In the lab, Ba2Bi2O2Se3 (P21/c) shows a volume of 26.45 Å³/atom (295 K, diffraction). When Ba2Bi2O2Se3 [#12] is calculated with MACE-MPA-0 (machine-learned potential), the cell volume per atom is 27.7 A^3/atom.
When CsK2TlCl4 [P2/m] (+0.8% biaxial strain in the (001) plane) is calculated with MACE-MPA-0 (machine-learned potential), the cell volume per atom is 36.2 A^3/atom.